NaTlO$_2$ [R-3m] by GW (G0W0 from PBE) → theoretical energy band gap 1.5 eV
spinel cadmium thioaluminate by DFT (LDA) → hole eff. mass (directional harmonic avg.) 0.665 m₀
sphalerite (zinc sulfide), under biaxial strain of -1% in the (001) plane by DFT (PBEsol) → ρ 4.258 g/cm^3, avg. NN distance r$_{NN}$ 2.311 Å, minimum first-shell distance around Zn 2.311 Å, first-shell Zn bond distance (max.) 2.311 Å; vs observed: unstrained ZnS (β, cubic, F-43m): density = 4.102 g/cm³
TiMoN$_2$ [P-6m2] by PET-OMAD-S (machine-learned potential) → Voigt–Reuss–Hill shear modulus 194.0 GPa, polycrystalline Young's modulus (Hill) 478.1 GPa, C11 548.0 GPa, C12 160.5 GPa, C13 156.0 GPa, C33 641.6 GPa
Au$_2$BiSn [P-6m2] by DFT (r2SCAN) (remark: doubtful) → average Fermi velocity 8.082 10⁵ m/s
zinc blende indium phosphide, under biaxial strain of +2% in the (111) plane by DFT (LDA) → volume 26 Å³ per atom; vs observed: unstrained InP (F-43m): volume = 25.27 Å³/atom (diffraction)
Cd$_2$STe [P3m1] by DFT (PBEsol) → Voigt–Reuss–Hill shear modulus 13.96 GPa, polycrystalline Young's modulus (Hill) 38.21 GPa, C11 67.65 GPa, C12 40.63 GPa, C13 34.94 GPa, C33 80.21 GPa
InGaN$_2$ [R-3m], under biaxial strain of -2% in the (0001) plane by DFT (PBEsol) → length of lattice vector a 3.076 Å, lattice parameter c 15.61 Å, ρ 8.283 g/cm^3, avg. NN distance r$_{NN}$ 2.165 Å, minimum first-shell distance around Ga 2.127 Å, first-shell Ga bond distance (max.) 2.127 Å
rhombohedral germanium telluride by DFT (r2SCAN) → length of lattice vector a 4.187 Å, lattice parameter c 11.02 Å, ρ 5.964 g/cm^3, avg. NN distance r$_{NN}$ 2.816 Å, minimum first-shell distance around Ge 2.816 Å, first-shell Ge bond distance (max.) 3.287 Å; vs observed: a = 4.17, c = 10.66 Å (rhombohedral), density = 6.18 g/cm³ (rhombohedral, 300 K)
α-aluminum hydride, under biaxial strain of +2% in the (10-10) plane by PBEsol on HSE06 bands + SOC → 300 K electron mobility averaged over x, y and z 650.6 cm2/V·s, average electron mobility in the strained plane at room temperature 754.7 cm2/V·s, electron mobility μ$_e$ normal to the strain plane at room temperature 442.5 cm2/V·s
Ni$_3$PdIn$_2$ [P-6m2] by DFT (PBE) (remark: doubtful: it includes the strain energy of another functional's geometry) → formation energy 0.0 eV per atom
GaAlN$_2$ [P3m1], +2% biaxial (11-20) strain at constant perpendicular cell length by DFT (r2SCAN) → electron band mass 0.23 m₀
ThCr2Si2-type LaPd$_2$As$_2$ by DFT (PBE) (remark: doubtful: it includes the strain energy of another functional's geometry) → formation energy -0.9 eV per atom
AlBN$_2$ [P-4m2] by GW (G0W0 from PBE) → theoretical min. direct gap 4.518 eV
Ti$_4$C$_3$N [Pm-3m] by PET-OMAD-S (machine-learned potential) → B$_0$ 262 GPa
delafossite ScCuO$_2$ [R-3m] by DFT (PBEsol) → electron band mass 0.66 m₀
TaWMoAs$_3$ [P3m1] by DFT (PBEsol) (remark: without LO-TO splitting) → top zone-centre optical mode 292 cm-1
In$_2$GaAlN$_4$ [P-42m] by DFT (PBEsol) → ρ 6.087 g/cm^3, avg. NN distance r$_{NN}$ 1.980 Å, length of lattice vector a 4.687 Å, lattice parameter c 4.748 Å, mean distance between the nitrogen site and the 4 closest atoms 2.043 Å
TaNbN$_2$ [P-6m2] by LDA (VWN) → DOS within ~0.2 eV of E$_F$ 0.084 states/eV per atom
zinc blende boron antimonide by DFT (PBEsol) → ρ 6.143 g/cm^3, avg. NN distance r$_{NN}$ 2.266 Å, length of lattice vector a 5.234 Å, mean distance between the antimony site and the 4 closest atoms 2.266 Å
Pt [Fm-3m] by DFT (PBE) → DOS within ~0.4 eV of E$_F$ 1.556 states/eV per atom, Voigt–Reuss–Hill shear modulus 54.58 GPa, polycrystalline Young's modulus (Hill) 152.6 GPa, C11 307.9 GPa, C12 220.8 GPa, C44 63.46 GPa; vs observed: shear modulus = 64.2 GPa, Young's modulus = 168 GPa (isotropic), C11 = 347 GPa (cubic, single crystal, 298 K), C12 = 250.7 GPa (fcc, 298 K), C44 = 76.5 GPa (single crystal, 300 K)
tetragonal magnesium fluoride, +2% [001] uniaxial strain, lateral dimensions fixed by PBE+D3(BJ) → electron band mass 0.53 m₀
2H-silicon carbide, under biaxial strain of -1.6% in the (11-20) plane by MEAM (force field) → energy difference ΔE with respect to the unstrained lattice 8.803 meV atom⁻¹, average in-plane stress (tensile positive) -8.641 GPa
CdHgSe$_2$ [R3m] by hybrid DFT (HSE06) → theoretical min. direct gap 0.576 eV
α-Ti [P63/mmc], -2.4% biaxial strain in the (0001) plane by spline MEAM (force field) → energy difference ΔE with respect to the unstrained lattice 14.47 meV atom⁻¹, average in-plane stress (tensile positive) -5.790 GPa
fluorite-type SrCl2 [Fm-3m] by PET-MAD-S 1.6 (machine-learned potential) → directionally averaged lattice thermal conductivity κ$_L$ at room temperature 2.640 W/m·K, mean κ$_{lat}$ of the monoisotopic crystal at room temperature 2.658 W/m·K; vs observed: thermal conductivity = 2.3 W/(m K) (300 K)
1T-tin disulfide, -2.25% axial strain in the [1-100] direction by PBE+D3(BJ) → B$_0$ 37 GPa; vs observed: unstrained SnS2 (P-3m1): bulk modulus = 27.9 GPa
In2PAs [P-4m2] by DFT (PBEsol) → Voigt–Reuss–Hill shear modulus 28.52 GPa, polycrystalline Young's modulus (Hill) 73.90 GPa, C11 104.7 GPa, C12 29.24 GPa, C13 47.59 GPa, C33 83.91 GPa
CsCl-type ruthenium aluminide by SCAN → DOS within ~0.4 eV of E$_F$ 0.712 states/eV per atom
AlB2-type scandium diboride [P6/mmm], sheared by +4.5% between the [11-20] and [0001] axes by DFT (PBE) → DOS within ~0.2 eV of E$_F$ 0.304 states/eV per atom, average Fermi velocity 6.006 10⁵ m/s
HfTaC$_2$ [P4/mmm] by PET-OMat-S (machine-learned potential) → lowest q = 0 optical phonon frequency ν$_{opt}$ (minus sign if imaginary) 159.1 cm-1
Al$_2$Sn [Fm-3m] by DFT (PBEsol) (remark: without LO-TO splitting) → top zone-centre optical mode 186 cm-1